Experimentally, Eu2Zn2P3 (C2/m) has a volume of 21.38 Å³/atom (200 K, diffraction). We ran r²SCAN+rVV10 on Eu$_2$Zn$_2$P$_3$ (C2/m, no. 12) and found that its average volume per atom is 20.4 Å³ per atom.

When La$_4$Se$_7$S (P1, no. 1) is calculated with optB88-vdW, the average volume per atom is 25.8 Å³ per atom.

When Ta$_5$Nb$_4$ (Fmmm, no. 69) is calculated with r2SCAN meta-GGA, the average volume per atom is 18.0 Å³ per atom.

We ran r²SCAN+rVV10 on HoSbTe$_3$ (R$\bar{3}$m, no. 166) and found that its average volume per atom is 33.6 Å³ per atom.

When MgCd3Te4 (P-4m2) is calculated with r²SCAN+rVV10, the average volume per atom is 34.3 Å³ per atom.

We ran r2SCAN meta-GGA on Hf2Ge (I4/mcm) and found that its average volume per atom is 19.2 Å³ per atom.

When Ca6TiO8 (Fm-3m) is calculated with r²SCANh, the average volume per atom is 13.8 Å³ per atom.

When BaInSn (P63/mmc) is calculated with r2SCAN meta-GGA, the average volume per atom is 35.1 Å³ per atom.

When LiScO$_2$ (I4$_1$/amd, no. 141) is calculated with r2SCAN meta-GGA, the average volume per atom is 10.1 Å³ per atom.

Experiment gives CsTe2O6 (R-3m) a volume of 15.55 Å³/atom (298 K, diffraction). We ran HSE06 hybrid DFT on CsTe$_2$O$_6$ (R$\bar{3}$m, no. 166) and found that its average volume per atom is 15.7 Å³ per atom.

When Na$_{12}$Co$_4$NbO$_4$(CO$_3$)$_4$(PO$_4$)$_3$ (P1, no. 1) is calculated with HSE06 hybrid DFT, the average volume per atom is 12.1 Å³ per atom.

When TiW$_8$ (I4/mmm, no. 139) is calculated with r2SCAN meta-GGA, the average volume per atom is 15.9 Å³ per atom.

When Sb(BF$_4$)F$_4$ (P2$_1$/c, no. 14) is calculated with r2SCAN meta-GGA, the average volume per atom is 14.9 Å³ per atom.

We ran r2SCAN meta-GGA on Ni$_4$FeS$_4$ (I$\bar{4}$2m, no. 121) and found that its average volume per atom is 14.9 Å³ per atom.

Experiment gives La2O3 (Ia-3) a volume of 18.62 Å³/atom (diffraction). When A-La$_2$O$_3$ is calculated with r²SCAN+rVV10, the average volume per atom is 16.2 Å³ per atom.

When 211 MAX phase Ta$_2$AlC is calculated with r2SCAN meta-GGA, the average volume per atom is 14.3 Å³ per atom.

We ran r2SCAN meta-GGA on ScPtAl (Pnma, no. 62) and found that its average volume per atom is 17.5 Å³ per atom.

When hexagonal Ge$_2$Sb$_2$Te$_5$ is calculated with r²SCAN+D4, the average volume per atom is 30.7 Å³ per atom.

We ran r2SCAN meta-GGA on La$_2$Hf$_2$O$_7$ pyrochlore and found that its average volume per atom is 14.2 Å³ per atom.

When Zn$_{16}$GeSi$_7$O$_{32}$ (Cm, no. 8) is calculated with r²SCANh, the average volume per atom is 12.4 Å³ per atom.

When Co$_7$Ni$_3$ (Amm2, no. 38) is calculated with r2SCAN meta-GGA, the average volume per atom is 10.7 Å³ per atom.

When perovskite SrIrO3 (Pnma) is calculated with DFT (PBEsol), the average volume per atom is 12.1 Å³ per atom.

When Er2MgSe4 (Fd-3m) is calculated with r²SCAN+rVV10, the average volume per atom is 27.1 Å³ per atom.

As measured, MgO (Fm-3m) has a volume of 9.31 Å³/atom (296 K, diffraction). When MgO is calculated with PBE0, the average volume per atom is 9.3 Å³ per atom.